First-principles data

According to r2SCAN, orthorhombic CuMgRh [Imma] has a volume of 14.8 Å3/atom.

According to r2SCAN, hexagonal LaNiZn₄ [P6̄m2] has a volume of 16.9 Å3/atom.

At the r2SCAN level, hexagonal Ge₂Ni₃Sc [P6/mmm] shows a volume of 13.9 Å3/atom.

At the r²SCAN+rVV10 level, KTlSiSe3 [C2/m] shows a volume of 29.5 Å3/atom.

According to r2SCAN, monoclinic Ag₂Pt₂S₆U [C2/m] has a volume of 20.8 Å3/atom.

According to r²SCAN+rVV10, monoclinic AgBr₅HgRb [C2/c] has a volume of 33.0 Å3/atom.

According to r²SCAN+rVV10, orthorhombic Cl₅O₂Pa₂ [Cmmm] has a volume of 27.1 Å3/atom.

According to r²SCAN+rVV10, C7H5Cl5OTi [P-1] has a volume of 15.0 Å3/atom. In the lab, it shows a volume of 15.56 Å³/atom (123 K, diffraction).